Simulation summary

cubic Cu [#225]; DFT-LDA; volume: 11 Å³/atom; vs measured: volume 11.81 Å³/atom (diffraction)
B1 BaS; DFT-LDA; volume: 31 Å³/atom; vs measured: volume 32.58 Å³/atom (diffraction)
AlB2-type HfB2 [P6/mmm]; optB88-vdW; volume: 10 Å³/atom; vs measured: volume 9.90 Å³/atom (diffraction)
B1 LiF; GGA-PBEsol; volume: 8 Å³/atom; vs measured: volume 8.17 Å³/atom (diffraction)
hexagonal LaCdGe [#186]; GGA-PBEsol; volume: 25 Å³/atom
trigonal Ga2AlN3 [#156]; PBE+SOC; volume: 11 Å³/atom
Ga3P2As [I-4m2]; WC; volume: 21 Å³/atom
alpha-Ti [#194], 4.5 GPa; GFN1-xTB (tight binding); volume: 18 Å³/atom; vs measured: Ti (P63/mmc) at ambient pressure: volume 17.64 Å³/atom (diffraction)
B3 BeTe, (110) plane strained biaxially by +3.6%; SCAN; volume: 24 Å³/atom
zinc blende GaAs [#216], (001) plane strained biaxially by -1.5%; MS2; volume: 22 Å³/atom; vs measured: unstrained GaAs (F-43m): volume 22.59 Å³/atom (diffraction)
cubic Zn3CdSe4 [#215]; PET-OMAD-S (machine-learned potential); volume: 24 Å³/atom
hexagonal CaYGeH [#187]; GGA-PBEsol; volume: 22 Å³/atom
Os [P63/mmc]; DFT-LDA; volume: 14 Å³/atom; vs measured: volume 13.99 Å³/atom (diffraction)
CuAl [Pmmn]; GGA-PBEsol; volume: 13 Å³/atom; vs measured: CuAl (C2/m): volume 14.03 Å³/atom (diffraction)
2H-SiC [P63mc], -0.5% biaxial strain in the (10-10) plane; GGA-PBE; volume: 10 Å³/atom; vs measured: unstrained SiC (P63mc): volume 10.34 Å³/atom (diffraction)
hcp Zn; GGA-PBE; volume: 15 Å³/atom; vs measured: volume 15.21 Å³/atom (diffraction)
rhombohedral MgSiO3 [#167]; PET-MAD-S 1.6 (machine-learned potential); volume: 10 Å³/atom; vs measured: MgSiO3 (Pbca): volume 10.42 Å³/atom (diffraction)
Hf2CSn MAX phase [P63/mmc]; PW91; volume: 18 Å³/atom
rhombohedral CdCl2 [#166], +2.4% axial strain in the [11-20] direction; r2SCAN+D3(BJ); volume: 25 Å³/atom; vs measured: unstrained CdCl2 (R-3m): volume 24.94 Å³/atom (diffraction)
L12 ScAl3; GGA-PBE; volume: 17 Å³/atom
ZnO [F-43m], -1% uniaxial strain along [001]; Tersoff (force field); volume: 12 Å³/atom; vs measured: unstrained ZnO (P63mc): volume 11.90 Å³/atom (293 K, diffraction)
rock salt MgS, +1.5% axial strain in the [110] direction; r²SCAN; volume: 18 Å³/atom; vs measured: unstrained MgS (Fm-3m): volume 17.61 Å³/atom (diffraction)
rhombohedral Zn2STe [#160]; GGA-PBE; volume: 24 Å³/atom
YNi2B2C [I4/mmm]; r²SCAN; volume: 11 Å³/atom
rock-salt ZrN [Fm-3m], +2.4% biaxial strain in the (001) plane; GGA-PBE; volume: 13 Å³/atom; vs measured: unstrained ZrN (Fm-3m): volume 11.99 Å³/atom (diffraction)
tetragonal TiPd2 [#139]; GGA-PBEsol; volume: 15 Å³/atom
hexagonal ZnSe [#194]; LAK; volume: 20 Å³/atom; vs measured: ZnSe (F-43m): volume 22.76 Å³/atom (diffraction)
TaMoN2 [Pmm2]; r2SCAN+SOC; volume: 10 Å³/atom
half-Heusler LiZnAs [F-43m], at 16 GPa; r2SCAN+rVV10; volume: 14 Å³/atom
rock salt ScAs [#225], (001) plane strained biaxially by -2.4%; r²SCAN; volume: 20 Å³/atom; vs measured: unstrained ScAs (Fm-3m): volume 20.39 Å³/atom (diffraction)
B1 YAs; PET-OMAD-S (machine-learned potential); volume: 24 Å³/atom; vs measured: volume 24.21 Å³/atom (diffraction)
breithauptite (NiSb) [P63/mmc]; DFT-LDA; volume: 16 Å³/atom; vs measured: volume 17.28 Å³/atom (diffraction)